CdS₂Zn (P3m1), +1% (0001) biaxial strain | DFT (r2SCAN) | cell volume per atom: 22.7 A^3/atom
Pb₃Te₄Zn (C2/m) | DFT (PBEsol) | lowest ω_opt(Γ) (< 0 if imaginary): 34.76 cm^-1
C₂F₄ (P2₁/c) | r2SCAN+rVV10 | cell volume per atom: 11.7 A^3/atom
MgF2 (Pbcn) | DFT (PBEsol) (remark: without LO-TO splitting) | highest optical phonon frequency at Γ: 515 cm^-1 [experimental value: MgF2 (rutile, P42/mnm): highest zone-centre phonon 511.2 cm⁻¹ (single crystal, 300 K, Raman spectroscopy)]